HSEsol run on Fe3Si (P6_3/mmc, No. 194) finished: mean density of states in a window of roughly ±0.2 eV centred on EF = 0.318 states/eV per atom, electron spin polarization in an energy window around EF = -20.35 %, largest on-site spin moment = 2.715 Bohr magnetons; vs experiment: Fe3Si (DO3 ordered, Fm-3m): ordered moment 1.35 μB (for Fe, polarized neutron diffraction)
r2SCAN run on AlZn4Sc5 (P4/mmm, No. 123) finished: volume per atom = 18.6 A^3/atom